First-principles data

Calculations on tetragonal C2LuPt (space group P4/nmm) (in the LuNiC2 lattice) with AM05 yield a computed bandgap energy of 0.0 eV.
Calculations on cubic Co8Ga4NbTa3 (space group Pm-3m) (FM spin arrangement) with MS-B86bl yield a computed bandgap energy of 0.0 eV.
With rev-vdW-DF2, we obtain for trigonal Nb2SSeTe2 (space group P3m1) (P3m1 chemical order, 27% hetero-pairs) a computed bandgap energy of 0.0 eV.
With evGW0@r²SCAN, we obtain for Bi2CuAgO4 (space group P-6m2) a computed bandgap energy of 1.1 eV.
Calculations on cubic Ga6O12SSr4 (space group I-43m) (+0.75% (001) biaxial strain) with HSE06 yield a computed bandgap energy of 3.8 eV.
With HSE06, we obtain for tetragonal HfO4Pb2 (space group I4/mmm) a computed bandgap energy of 2.8 eV.
With PBEsol, we obtain for orthorhombic Ge4Si3Sn3 (space group Imm2) (+0.75% (001) biaxial strain) a computed bandgap energy of 0.0 eV.
Calculations on hexagonal CoLa6Sn2 (space group P-62m) (-1.5% (0001) biaxial strain) with HSE06 yield a computed bandgap energy of 0.0 eV.
Calculations on orthorhombic Hf2O6PbSr (space group Imm2) (-1.5% (100) biaxial strain) with HSE06 yield a computed bandgap energy of 4.7 eV.
Calculations on monoclinic Al2In3P5 (space group C2/m) (+1.2% (001) biaxial strain) with PBEsol yield a computed bandgap energy of 0.0 eV. In experiments on Al2In3P5 (alloy, P63mc), the band gap is 2.23 eV (nanostructure, 300 K, photoluminescence).
With HSE06, we obtain for monoclinic Bi2Se3Sn3Te3 (space group C2/m) (+3% (010) biaxial strain, out-of-plane dimension fixed) a computed bandgap energy of 0.0 eV.
Calculations on triclinic BiCuO8W2 (space group P1) (under 10 GPa pressure) with evGW0@PBEsol yield a computed bandgap energy of 0.8 eV. As measured, BiCuO8W2 (P1) at ambient pressure has a band gap of 1.8 eV (powder, UV-visible absorption).
With HSE06, we obtain for tetragonal BaCu2GeSn (space group I4mm) (+2.4% (001) biaxial strain) a computed bandgap energy of 0.0 eV.
Calculations on tetragonal Ag7Mo (space group I4/mmm) with HISS (remark: not the ground state) yield a computed bandgap energy of 0.0 eV.
Calculations on trigonal AcBrFeO6 (space group P312) (in the AcFeO6I lattice) with PBEsol yield a computed bandgap energy of 0.0 eV.
With HSE06, we obtain for Y4Sb3Se (space group Pmm2) a computed bandgap energy of 0.0 eV.